Computed values

ordered Ge1.5Si1.5N4 [P-6], (0001)-plane biaxial strain: +1% by HSE06@PBE -> calculated energy gap 4.5 eV
MnS2 (manganese disulphide) [Pa-3] by LDA (remark: doubtful: it includes the strain energy of another functional's geometry) -> structural energy difference relative to the Pnnm form 107.0 meV per atom
Pd7Fe3Mn2 [Fmmm] by PET-OMat-S (machine-learned potential) (remark: not the ground state) -> lowest q = 0 optical phonon frequency ν_opt (minus sign if imaginary) 64.12 cm^-1
In2GaAlSe6 [Cm] by GGA-PBEsol -> calculated energy gap 0.4 eV
ZnSnO3 (zinc tin trioxide) [R3c], (0001)-plane biaxial strain: -3.6% by rev-vdW-DF2 -> effective mass of electrons 0.18 m_e
wurtzite BeO [P63mc], +3.6% biaxial strain in the (0001) plane by GGA-PBE -> strain energy per atom 25.93 meV per atom, mean in-plane stress σ∥ (positive = tensile) 15.65 GPa
NbVO4 [P-421m] by GGA-PBEsol -> DOS within ~0.4 eV of EF 0.381 states/eV per atom, near-EF spin polarization 74.71 %, largest local spin magnetic moment μ_spin 1.613 μB
hexagonal close-packed rhenium by r²SCAN -> average volume per atom 15 A^3/atom; vs experiment: volume 14.71 Å³/atom (diffraction)
Sn2RbSb3O12 [R-3] by LDA (remark: doubtful: it includes the strain energy of another functional's geometry) -> ΔHf -1.6 eV atom⁻¹
α-cristobalite-like carbon dioxide [P41212] by GGA-PBEsol -> elastic modulus C33 215.4 GPa, elastic modulus C44 194.2 GPa, ν_VRH 0.112, polycrystalline longitudinal sound velocity 9.901 km s⁻¹, polycrystalline transverse sound velocity 6.544 km s⁻¹, Debye temperature (elastic) 1086 K; vs experiment: CO2 (Pa-3): Poisson's ratio 0.26 (80 K), longitudinal speed of sound 2.9 km/s (80 K, sound velocity measurement by Yamashita and Kato), transverse speed of sound 1.65 km/s (80 K, sound velocity measurement by Yamashita and Kato); CO2 (solid, Pa-3): Debye temperature 140 K (calorimetric, from low-temperature heat capacity)
VZr [Cmmm] by GGA-PBE (remark: not the ground state) -> average volume per atom 18 A^3/atom
AlLuLa2O6 [R-3], (0001)-plane biaxial strain: -0.75% by PET-OMat-S (machine-learned potential) -> strain energy per atom 1.438 meV per atom, mean in-plane stress σ∥ (positive = tensile) -2.402 GPa